Simulation summary

Formula & Symmetry & Method & Remark & Calculated VBM–CBM gap [eV] & lab value \\
\hline
Lu2MoO6 & C2/c, No. 15 & HSEsol & - & 3.33 & - \\
MgScO(BO3) & Pnma & an optimally tuned hybrid & - & 7.64 & - \\
Al2SeS2 & I41md, No. 109 & HSE06 & - & 3.86 & - \\
CaZrN2 & R-3m, No. 166 & HSE06 & - & 1.40 & - \\
ordered Mg0.4Hg0.2Zn0.4Se & I-4m2, No. 119 & HSE06 & - & 2.04 & - \\
bismuth oxysulfide & I4/mmm, No. 139 & HSE06 & - & 1.55 & - \\
Er3ScS6 & P21/m, No. 11 & DD-RSH-CAM & 4f levels left out & 2.05 & - \\
NaYMnWO6 & P21, No. 4 & r2SCAN+U & - & 2.62 & - \\
KInTe2 & I4/mcm, No. 140 & HSE06 & - & 1.76 & - \\
Na2Ga2GeS6 & Fdd2, No. 43 & HSE06 & - & 3.90 & band gap 3.1 eV \\
zinc gallate spinel & - & HSE06 & - & 4.36 & - \\
Ag2HgGeSe4 & I-42m, No. 121 & r2SCAN+rVV10 & - & 0.00 & - \\
rutile-type manganese difluoride & - & r2SCAN+U & - & 3.65 & band gap 9.0 eV (rutile) \\
CsDyZnTe3 & Cmcm, No. 63 & HSE06 & 4f levels left out & 2.13 & band gap 2.12 eV (approximate value) \\
SrPH & R3m, No. 160 & HSE06+D3 & - & 1.40 & - \\
chalcopyrite copper indium sulfide & I-42d, No. 122 & DD-r2SCANH with spin-orbit coupling & - & 1.05 & band gap 1.53 eV (chalcopyrite, 300 K) \\
AgMgF3 & Pnma, No. 62 & r2SCAN+rVV10 & - & 2.69 & - \\
Ca6ZrO8 & Fm-3m, No. 225 & HSE06 & - & 5.76 & - \\
Ba5Sb3O & I4/mcm & HSE06 & - & 0.57 & - \\
germanium tetrahydride & P212121, No. 19 & HSE06 & - & 7.24 & - \\
PbBeGeO4 & P63 & HSE06 & - & 5.20 & - \\
CuGeAsS & R3m & r2SCAN & - & 0.00 & - \\
Ba3Ir2O9 & R-3c, No. 167 & HSE06 & - & 2.35 & - \\
sodalite-type Mg4P6N12S & - & HSE06 & - & 6.35 & - \\